- CoAuIn3 in P3m1: MACE-MPA-0 (machine-learned potential) formation enthalpy -0.05 eV atom⁻¹
- SnGe2Te3 in Cm: HSE06@PBE calculated minimum direct band gap 0.585 eV
- CoAg2Cu in Pmm2, at 12 GPa: WC magnetization M 0.38 Bohr magnetons per atom
- ordered In0.75Ga0.25Sb0.25As0.75 in Pm, -0.75% biaxial strain in the (001) plane: HSE03 (remark: doubtful: the step to a band edge, which was taken from another method's bands, may not hold here) calculated band gap 0.00 eV
- CuAlSi2O6 in C2/c: DFT-PBE calculated minimum direct band gap 2.662 eV
- MnTe (manganese telluride) in P63/mmc, +3% biaxial strain in the (11-20) plane, other dimensions held: MACE-MPA-0 (machine-learned potential) total energy per atom referenced to zero strain 10.40 meV atom⁻¹, half-trace of the in-plane stress tensor (compression negative) 2.301 GPa
- RuCoAl2 in P4/mmm, at 6 GPa: DFT-PBE mean atomic volume 12.3 A^3/atom
- WTaC2 in P4/mmm: revPBE DOS within ~0.2 eV of EF 0.411 states/eV per atom, Fermi-surface average of vF 8.126 10⁵ m/s
- CuAgCr2Ti2S8 in Imm2, +3% uniaxial strain along [100], other dimensions held: hybrid DFT (HSE06) largest atomic spin magnetic moment 3.051 Bohr magnetons
- ordered Mg2Sn0.5Si0.5O4 in C2/m: DFT-PBE bulk modulus 144 GPa
- Ge5SnO6, 2D form: DFT (r2SCAN) (remark: doubtful) ionization potential (IP) 5.74 eV
- TaNb5C5 in Cm: DFT-PBEsol mean atomic volume 12.0 A^3/atom
- CoPtNi2Si4 in Pm, +2% uniaxial strain along [001]: WC DOS within ~0.2 eV of EF 0.285 states/eV per atom
- HfTiS4 in P-3m1, -2% biaxial strain in the (0001) plane: r2SCAN+D3(BJ) total energy per atom referenced to zero strain 10.34 meV atom⁻¹, half-trace of the in-plane stress tensor (compression negative) -3.933 GPa
- B3NP2 in Imm2, +2% biaxial strain in the (100) plane: GLLB-SC calculated band gap 0.93 eV
- CrMnO4 in Cmmm, -0.75% uniaxial strain along [100]: DFT-PBEsol magnetization M 0.15 Bohr magnetons per atom [expt.: unstrained Mn0.5Cr0.5O2 (alloy, orthorhombically distorted rutile, CaCl2 type, Pnnm): saturation moment per atom = 0.107 μB]
- BaSrHf2O6 in Cmmm, +1.5% uniaxial strain along [100]: DFT-PBEsol cell parameter a 8.332 Å, unit-cell edge length b 8.241 Å, c-axis lattice parameter 4.134 Å, ρ 7.931 g/cc, mean nearest-neighbor separation 2.216 Å, minimum first-shell coordination distance d_min of Ba 2.794 Å
- Pt6Ge2Si in P-6, -1.6% biaxial strain in the (11-20) plane: AM05 calculated band gap 0.00 eV
- PtRuNi2Si4 in Pm: SevenNet-l3i5 (machine-learned potential) formation enthalpy -0.58 eV atom⁻¹
- Y3AlO6 in Cm: DFT-PBE formation enthalpy -3.28 eV atom⁻¹
- Mn2FeCo in P4/mmm: MEAM (force field) mean atomic volume 11.7 A^3/atom
- Bi4AsO4I in C2/m: PBEsol+D3(BJ) mean atomic volume 19.2 A^3/atom
- PbIBr in P4/nmm: PW91 (remark: doubtful: it includes the strain energy of another functional's geometry) formation enthalpy -0.84 eV atom⁻¹
- rock-salt germanium monosulfide: DFT-PBEsol mean atomic volume 19.0 A^3/atom [expt.: GeS (Pnma): volume = 20.54 Å³/atom (diffraction)]
- Ti2CN in R-3m, +1% biaxial strain in the (0001) plane: DFT (r2SCAN) cell parameter a 3.057 Å, c-axis lattice parameter 14.80 Å, ρ 5.064 g/cc, mean nearest-neighbor separation 2.150 Å, minimum first-shell coordination distance d_min of Ti 2.147 Å, largest Ti–ligand distance in the first coordination shell 2.160 Å
- GeSb2Se2Te2, sheet, +1.5% uniaxial strain along a shortest lattice vector, other dimensions held: rVV10 (remark: without LO-TO splitting) highest-frequency Γ mode without LO–TO splitting 179 1/cm
- Pt2NCl in P42: PET-OMat-S (machine-learned potential) mean atomic volume 21.3 A^3/atom
- SiGe5 in I-4m2, at 4.5 GPa: Tersoff (force field) mean atomic volume 21.1 A^3/atom
- TiTa in Pm-3m: DFT-PBEsol total DOS at the Fermi energy 2.092 states/eV per atom, Fermi-surface average of vF 3.670 10⁵ m/s, total-energy difference E − E_P3m1 -50.70 meV atom⁻¹
- ordered Al0.5Ga1.5NSb in Cm, at 3 GPa: DFT-PBEsol DOS within ~0.2 eV of EF 0.218 states/eV per atom
- ScTaO4 (scandium tantalate) in Cmmm: GW (G₀W₀@PBE) calculated band gap 3.94 eV
- NbWCo6 in P-6m2, no spin: DFT-PBEsol DOS within ~0.2 eV of EF 1.017 states/eV per atom